Simulation summary

1. wurtzite boron nitride, Zn incorporated on the B sublattice, 1 out of 18: PBE+D3(BJ)+U (remark: doubtful) net spin magnetisation per cell 0.437 μB, largest atomic spin magnetic moment 0.063 μB
2. orthorhombic Pb2SnSe2Te (space group Imm2), (010) surface plane, 12.4 Å thin film: HSE06@PBE computed minimum direct band gap 0.958 eV
3. orthorhombic BaSrCuO3 (space group Pmmn), (100) surface plane, 3.7 Å thin film: PBE mean NN distance 2.119 Å, z_max − z_min of the slab's atomic positions 2.821 Å, minimum atomic pair distance r_min 1.937 Å
4. Sb3GaSe4Te2, Cl incorporated on the Se sublattice (site 3 of 4) in a sheet, 1 out of 8: PBEsol+D3(BJ) computed width of the largest electronic gap close to EF 0.260 eV, computed electronic gap between occupied and empty levels 0.000 eV
5. tetragonal BaIn4 (space group I4/mmm), neutral interstitial In, periodic cell with 25 atoms: PBEsol mean density of states in a window of roughly ±0.4 eV centred on EF 0.365 states/eV per atom
6. tetragonal ordered Cs0.5K0.5F (space group P4/mmm): HSE06@PBE computed width of the largest electronic gap close to EF 6.899 eV, computed electronic gap between occupied and empty levels 6.899 eV
7. orthorhombic AgAuTe (space group Cmcm): PET-OMat-S (machine-learned potential) (remark: doubtful: it relaxed to a cell whose proportions differ from the given one's by over 8%) volume per atom 28.1 Å^3/atom
8. tetragonal Ti3CrN4 (space group P4/mmm), B incorporated on the N sublattice (next to 6 Ti), 1 out of 16: r²SCAN a-axis lattice constant 2.999 Å, unit-cell parameter c 8.459 Å, ⟨dNN⟩ (dopant site, 6-fold coordination) 2.126 Å, relative change in volume per atom 1.103 %
9. alpha-HGaO2, (010) surface plane, 4.5 Å thin film: PBEsol E_surf 1.24 J m-2
10. SnSi3 (space group P3m1), (11-20) surface, 8.0 Å film, hydrogen-capped: LAK valence band maximum below the vacuum level 4.96 eV
11. Cu2AgSn (space group Fm-3m): r²SCAN volume per atom 15.6 Å^3/atom
12. rhombohedral SnP2S6 (space group R3), 2D sheet, 1L: optB88-vdW (remark: doubtful: it includes the strain energy of another functional's geometry) E_f -0.34 eV/atom
13. WMoN2 (space group R3): PBEsol volume per atom 9.9 Å^3/atom
14. rhombohedral ordered Ge1.5Si1.5N4 (space group R3), neutral interstitial N, periodic cell with 28 atoms: r²SCAN (remark: doubtful) computed width of the largest electronic gap close to EF 1.163 eV
15. W2SSe3 (space group P3m1), P substituting for S, 1 in 4: PBE+D3(BJ) a-axis lattice constant 3.256 Å, unit-cell parameter c 12.44 Å, ⟨dNN⟩ (dopant site, 3-fold coordination) 2.421 Å, relative change in volume per atom -0.679 %
16. hexagonal Ti3Sn: PBEsol mean density of states in a window of roughly ±0.4 eV centred on EF 1.174 states/eV per atom
17. monoclinic scandium sesquioxide (space group C2/m): HSE06 computed width of the largest electronic gap close to EF 5.550 eV, computed electronic gap between occupied and empty levels 5.550 eV; vs measured: Sc2O3 (Ia-3): band gap 6.3 eV
18. monoclinic ordered Hf0.25Ti0.75O2 (space group Cm), Nb incorporated on the Ti sublattice (site 1 of 3), 1 out of 9: r²SCAN substitutional energy 1.43 eV
19. monoclinic aluminum orthotantalate (space group C2/m), (110) surface plane, 7.2 Å thin film: HSE06@PBE valence band maximum below the vacuum level 8.46 eV
20. FeCoB (space group Fmmm), C substituting for B, 12.5% C: PBE a-axis lattice constant 4.218 Å, lattice parameter b 7.008 Å, unit-cell parameter c 7.168 Å, ⟨dNN⟩ (dopant site, 10-fold coordination) 2.141 Å, relative change in volume per atom -0.085 %
21. triclinic SiGeS2Se2 (space group P1): LDA average distance from Si to its 4 nearest neighbors 2.199 Å
22. orthorhombic TiNiSi (space group Pnma), (010) surface, 7.3 Å film: PBE mean density of states in a window of roughly ±0.2 eV centred on EF 1.020 states/eV per atom
23. tetragonal TaSiAs (space group P4/nmm), (100) surface plane, 10.4 Å thin film: r²SCAN mean density of states in a window of roughly ±0.2 eV centred on EF 0.413 states/eV per atom
24. monoclinic ordered TiS1.5Se0.5 (space group Cm), 2D sheet, 3 ML: LDA cleavage energy Ecl 0.35 J m-2